{"formula": "ZnHg4Se2Te3", "sg": "C2/m", "xc": "SevenNet-0 (machine-learned potential)", "volume [A^3/atom]": 26.7}
{"formula": "Cd4SnSe2Te3", "sg": "R-3m", "case": "on the lattice of Pb4SnSe2Te3", "xc": "r2SCAN", "mean nearest-neighbour distance [angstrom]": 3.156, "average nearest-neighbor distance at the 6-coordinate Cd site [angstrom]": 3.179}
{"formula": "CsNa2VO4", "sg": "I-42m", "xc": "DD-RSH-CAM", "theoretical energy band gap [eV]": 7.56}
{"formula": "intermetallic TaMoNiAl", "sg": "F-43m", "xc": "r2SCAN+rVV10", "D(E) averaged from about 0.2 eV below to about 0.2 eV above EF [states/eV per atom]": 0.344, "Fermi velocity averaged over the Fermi surface [10⁵ m/s]": 2.261}
{"formula": "indium gallium sulfide (InGaS3)", "sg": "Cmc21", "case": "-0.5% uniaxial strain along [001]", "xc": "r2SCAN+D3(BJ)", "lattice parameter a [angstrom]": 3.767, "cell parameter along the b axis [angstrom]": 19.23, "cell parameter along the c axis [angstrom]": 6.123, "mass per unit volume [g cm⁻³]": 4.205, "mean nearest-neighbour distance [angstrom]": 2.325, "shortest In nearest-neighbour distance [angstrom]": 2.541, "measured": "InGaS3 (Cmc21): a = 3.811, b = 19.06, c = 6.194 Å (on the paper's own axes)"}
{"formula": "GeSiCSn", "sg": "I212121", "case": "+2% uniaxial strain along [010]", "xc": "PBEsol", "elastic strain energy [meV per atom]": 3.018, "σ_uniaxial (tensile > 0) [GPa]": 2.801}
{"formula": "Rb4SiO4", "sg": "P-1", "case": "-2% uniaxial strain along [100]", "xc": "r2SCAN", "volume [A^3/atom]": 19.9}
{"formula": "intermetallic W2Ru7Co", "sg": "P3m1", "xc": "r2SCAN", "remark": "doubtful", "volume [A^3/atom]": 13.8}
{"formula": "intermetallic Pt3AgAu", "sg": "Cm", "case": "Cm order", "xc": "r2SCAN", "lattice parameter a [angstrom]": 4.850, "cell parameter along the b axis [angstrom]": 8.397, "cell parameter along the c axis [angstrom]": 11.91, "mass per unit volume [g cm⁻³]": 18.46, "mean nearest-neighbour distance [angstrom]": 2.794, "interaxial angle β in the conventional cell [degrees]": 97.87}
{"formula": "rubidium ruthenium oxide (Rb4RuO4)", "sg": "C2/m", "xc": "LDA", "theoretical energy band gap [eV]": 0.15}
{"formula": "Mg2V2O7", "sg": "P-1", "case": "+3% biaxial strain in the (001) plane", "xc": "PBEsol", "elastic strain energy [meV per atom]": 9.295, "direction-averaged in-plane stress σip (positive for tension) [GPa]": 3.637}
{"formula": "barium tungsten silver oxide (Ba2WAgO6)", "sg": "C2/m", "xc": "r2SCAN", "lattice parameter a [angstrom]": 10.54, "cell parameter along the b axis [angstrom]": 5.739, "cell parameter along the c axis [angstrom]": 5.782, "mass per unit volume [g cm⁻³]": 7.503, "mean nearest-neighbour distance [angstrom]": 2.102, "interaxial angle β in the conventional cell [degrees]": 123.0}
{"formula": "InBAs2", "sg": "Cm", "xc": "r2SCAN", "average nearest-neighbor distance at the 4-coordinate In site [angstrom]": 2.574}
{"formula": "ordered Ba0.5Ca0.5Ta0.5Nb0.5O3", "sg": "F-43m", "case": "+3% uniaxial strain along [001], other dimensions held", "xc": "SOGGA", "D(E) averaged from about 0.2 eV below to about 0.2 eV above EF [states/eV per atom]": 0.258, "elastic strain energy [meV per atom]": 12.23, "σ_uniaxial (tensile > 0) [GPa]": 9.852}
{"formula": "barium lead titanium oxide (BaPbTi2O6)", "sg": "Amm2", "xc": "PBEsol", "remark": "doubtful", "d_max from Ti to its first coordination shell [angstrom]": 2.143}
{"formula": "AgGa2S3Br", "sg": "Cm", "xc": "PET-MAD-S 1.6 (machine-learned potential)", "minimum optical phonon frequency ω_min at the Γ point (imaginary modes negative) [cm^-1]": 33.01}
{"formula": "gold aluminum selenide (AuAlSe2)", "sg": "I-42d", "xc": "HSE06", "electron effective mass m* [m_e]": 0.11}
{"formula": "uranium bismuth oxide (UBi2O6)", "sg": "P-3m1", "xc": "r2SCAN", "lattice parameter a [angstrom]": 3.881, "cell parameter along the c axis [angstrom]": 9.581, "mass per unit volume [g cm⁻³]": 9.990, "mean nearest-neighbour distance [angstrom]": 2.192}
{"formula": "Cu2MnSiSSe3", "sg": "Cm", "xc": "LDA", "magnetization M [μ_B/atom]": 0.62}
{"formula": "ordered Ge0.5Sn0.5TaC", "sg": "I-4m2", "xc": "PBEsol", "volume [A^3/atom]": 17.2}
{"formula": "ordered Sc0.75Al0.25N", "sg": "P2/m", "case": "-0.75% biaxial strain in the (100) plane", "xc": "r2SCAN", "lattice parameter a [angstrom]": 5.437, "cell parameter along the b axis [angstrom]": 3.093, "cell parameter along the c axis [angstrom]": 10.26, "mass per unit volume [g cm⁻³]": 4.255, "mean nearest-neighbour distance [angstrom]": 2.158, "shortest N nearest-neighbour distance [angstrom]": 2.095}
{"formula": "CaPdBN", "sg": "P4/nmm", "case": "+3% biaxial strain in the (110) plane", "xc": "PBEsol", "volume [A^3/atom]": 13.8}
{"formula": "B-Ta2O5", "sg": "C2/c", "xc": "HSE06", "lattice parameter a [angstrom]": 12.82, "cell parameter along the b axis [angstrom]": 4.874, "cell parameter along the c axis [angstrom]": 5.539, "mass per unit volume [g cm⁻³]": 8.722, "mean nearest-neighbour distance [angstrom]": 1.890, "interaxial angle β in the conventional cell [degrees]": 103.5, "measured": "a = 12.785, b = 4.854, c = 5.528 Å (X-ray powder diffraction, on the paper's own axes); Ta2O5 (rhombic): density = 8.2 g/cm³"}
{"formula": "ordered In0.75Al0.25As0.5Sb0.5", "sg": "P-4m2", "case": "on the lattice of In3AlP2Sb2", "xc": "HSE06", "theoretical direct band gap [eV]": 0.871}
{"formula": "ordered InTe0.25S0.75", "sg": "C2/m", "case": "Cm order with 50% unlike pairs", "xc": "r2SCAN", "theoretical energy band gap [eV]": 1.37}
{"formula": "LiGaSTe", "sg": "Cc", "xc": "PBEsol", "modulus of rigidity (Hill average) [GPa]": 16.39, "Hill-averaged Young's modulus [GPa]": 42.79, "VRH Poisson's ratio": 0.306, "longitudinal sound velocity vl (polycrystalline) [km/s]": 3.795, "polycrystalline transverse sound velocity [km/s]": 2.008}
{"formula": "pseudobrookite-type MgTi2O5", "case": "+0.8% biaxial strain in the (010) plane", "xc": "PBEsol+DMFT", "maximum PM-phase persistent d-shell moment [μB]": 0.028, "largest instantaneous d-shell magnetic moment [μB]": 1.164}
{"formula": "tantalum molybdenum nitride (TaMoN)", "sg": "P4/nmm", "case": "-1% uniaxial strain along [001]", "xc": "PET-OMAD-S (machine-learned potential)", "volume [A^3/atom]": 12.1, "measured": "unstrained TaMoN (P4/nmm): volume = 12.34 Å³/atom (diffraction)"}
{"formula": "Sb3Te4", "sg": "P63/m", "xc": "SG4", "formation enthalpy [eV atom⁻¹]": 0.03}
{"formula": "Sb6SeS5", "sg": "P1", "case": "at 0.5 GPa", "xc": "TASK", "theoretical energy band gap [eV]": 0.00}
{"formula": "intermetallic LaMn2", "sg": "Fd-3m", "case": "on the lattice of LaAl2", "xc": "SevenNet-l3i5 (machine-learned potential)", "bulk elastic modulus [GPa]": 31}
{"formula": "lanthanum iron iridium silicide (LaFeIrSi2)", "sg": "I-4m2", "xc": "LDA", "D(E) averaged from about 0.2 eV below to about 0.2 eV above EF [states/eV per atom]": 0.543}